crystal  space group  case  theory  calculated energy band gap [eV]  expt.
GaTe  -  nanosheet, +3% uniaxial strain in its plane, at right angles to a shortest lattice vector, other dimensions held  GGA-PBEsol  1.4  -
ZnPbO2  P4mm, tetragonal  +1.6% uniaxial strain along [110], other dimensions held  rev-vdW-DF2  1.6  -
ordered CuGa0.5Al0.5O2  P-3m1, trigonal  -2% biaxial strain in the (0001) plane  r²SCAN  1.8  unstrained CuGa0.5Al0.5O2 (alloy, R-3m): band gap = 2.84 eV (optical absorption)
cubic BaF2  -  -  GW (G0W0@PBE)  9.6  band gap = 10.6 eV (probably a direct gap, at 298 K, by two-photon absorption)
orthorhombic ZnSiN2  Pna2_1, orthorhombic  -  GGA-PBE  3.2  -
ordered SrZr0.5Hf0.5O3  I4/m, tetragonal  -  PW91  3.9  -
ordered MnSe0.5Te0.5  -  nanosheet  HSE  0.0  -
HfO2  P42/nmc  -3.6% biaxial strain in the (100) plane  HSE06@PBE  6.2  unstrained HfO2 (amorphous): band gap = 5.7 eV (electron energy loss spectroscopy)
InAl3Sb4  P-4m2  -  GLLB-SC  1.8  -
GdPtHgAg  F-43m, cubic  -  r²SCAN  0.0  -
MgO  F-43m, cubic  on the lattice of ZnO  HSE  5.3  unstrained MgO (rock-salt, Fm-3m): band gap = 7.8 eV (approximate)
MgZn6O7  Imm2, orthorhombic  -  PBE+D3(BJ)  0.9  -
InB3N3P  Pmm2, orthorhombic  -  r2SCAN+D3(BJ)  0.5  -
V3FeSi4  R3, rhombohedral  -  DFT-LDA  0.0  -
PbFBr  P4/nmm  -  r²SCAN  3.0  -
NaO  P-62m, hexagonal  -  PBE0@PBE  4.6  -